## In3Ga2P2Sb3 in R3m
LAK results
remark: doubtful: it includes the strain energy of another functional's geometry
energy of formation: -0.2 eV per atom

## Si₃H₁₂GaN in R3m
PET-MAD-S 1.6+D3(BJ) (machine-learned potential) results
elastic constant C11: 10.70 GPa
elastic constant C12: 7.40 GPa
elastic constant C13: 2.74 GPa
elastic constant C33: 17.28 GPa
elastic constant C44: 2.28 GPa

## layered perovskite NaLaTiO₄
HSE06 results
volume: 13 Å³ per atom

## Pt₂Si₂SO₅ in Cm
r2SCAN+rVV10 results
energy of formation: -1.4 eV per atom

## Cs₂LiInF₆ in P3̄m1, applied [112̄0]–[0001] shear of +1.5%
HSE06 results
computed band gap: 7.7 eV

## Cs₂SrPb₂Se₄ in C2/m
PBEsol results
bulk modulus: 20 GPa

## CsGeO₆I in P312
MS0 results
energy of formation: -1.2 eV per atom

## MoB₃ in R3̄m, +1.6% isotropic strain within the (0001) plane
WC results
density of states within about 0.2 eV of the Fermi level: 0.120 states/eV per atom

## Ba₂AlNbO₆ in Fm3̄m, pressurized to 3 GPa
HSE06 results
computed smallest direct gap: 4.497 eV

## YTiNO₂ in I2₁2₁2₁
PBEsol+DMFT results
largest lasting moment of a d shell in the paramagnet: 0.011 μB
largest instantaneous moment of a d shell: 1.258 μB

## Na₂InSbI₃Br₃ in P1
LDA results
volume: 33 Å³ per atom

## Rb₂LuAgCl₆ in Fm3̄m
CHGNet 0.3.0 (machine-learned potential) results
remark: without LO-TO splitting
top optical phonon: 269 cm⁻¹

## AlGa₂B₂P₅ in Imm2
PBEsol results
bulk modulus: 106 GPa

## Zr2VAl3 in R-3m
PET-OMat-S (machine-learned potential) results
elastic constant C44: 75.89 GPa
Poisson's ratio (Hill average): 0.236
longitudinal speed of sound in a polycrystal: 6.297 km/s
transverse speed of sound in a polycrystal: 3.702 km/s
elastic Debye temperature: 468.0 K

## V₂MoAu in P4/nmm
r2SCAN-L results
density of states within about 0.2 eV of the Fermi level: 0.841 states/eV per atom

## Rh3P3I5Cl in P31m
MACE-MPA-0+D3(BJ) (machine-learned potential) results
bulk modulus: 40 GPa

## MnRuAl in P4/nmm
optB88-vdW+SOC results
density of states within about 0.2 eV of the Fermi level: 1.077 states/eV per atom

## SrCaO₂ in P4/mmm
HSE06 results
computed smallest direct gap: 4.893 eV

## Ga₄PAs₂Sb in Pmm2
GFN1-xTB (tight binding) results
shear modulus (Hill average): 29.91 GPa
Young's modulus (Hill average): 76.80 GPa
Poisson's ratio (Hill average): 0.284
Vickers hardness (empirical estimate): 4.516 GPa
longitudinal speed of sound in a polycrystal: 4.507 km/s
transverse speed of sound in a polycrystal: 2.475 km/s

## HfMo2CN2 in I4mm
MACE-MPA-0 (machine-learned potential) results
bulk modulus: 334 GPa

## W₃MoS₅Se₃ in P3m1, +1.6% [112̄0] uniaxial strain
r2SCAN+D3(BJ) results
lowest optical phonon at the zone centre (negative if imaginary): 16.19 cm⁻¹

## CeCuGe in P6₃/mmc, +0.8% isotropic strain within the (0001) plane
AM05 results
density of states within about 0.2 eV of the Fermi level: 2.798 states/eV per atom
spin polarisation near the Fermi level: 72.39 %
largest spin moment on one atom: 0.653 μB
energy relative to the unstrained cell: 0.911 meV/atom
mean in-plane stress, positive in tension: 0.988 GPa
measured: unstrained CeCuGe (P63/mmc): ordered moment 1.11 μB (for Ce, 1.5 K, neutron powder diffraction)

## AgAlSe₂ in P4̄m2
PET-MAD-S 1.6 (machine-learned potential) results
mean lattice thermal conductivity at 300 K: 2.352 W/(m K)
lattice thermal conductivity across the c axis at 300 K: 2.644 W/(m K)
lattice thermal conductivity along the c axis at 300 K: 1.768 W/(m K)
mean lattice thermal conductivity at 300 K with a single isotope of each element: 2.367 W/(m K)

## Zr₄PdZn in P4/mmm
HSE06 results
lowest optical phonon at the zone centre (negative if imaginary): 84.25 cm⁻¹

## NaRuF₆ in R3̄, -0.5% isotropic strain within the (0001) plane
HSE06 results
remark: doubtful: it relaxed to a cell whose proportions differ from the given one's by over 8%
volume: 17 Å³ per atom

## RbBaCO3F in P-6m2
vdW-DF3-opt2 results
computed band gap: 3.7 eV

## RuSi in P4/nmm
PBEsol results
resistivity times mean free path, ρλ (along c): 27.90 10⁻¹⁶ Ω m²

## CuBiZrS₄ in Imma
r2SCAN results
remark: without LO-TO splitting
top optical phonon: 337 cm⁻¹

## rutile SnO2 in P42/mnm
HSE06 results
computed smallest direct gap: 2.927 eV
measured: band gap 3.54 eV (rutile, 298 K, direct)

## Cs₄Zn₂SnSi in Amm2
r2SCAN results
remark: without LO-TO splitting
top optical phonon: 336 cm⁻¹

## TiGeO₄ in I4̄m2
PBEsol+SOC results
hole mass (harmonic mean over directions): 1.830 m_e

## BeMg₃S₄ in P4̄3m
M06-SX results
computed band gap: 4.8 eV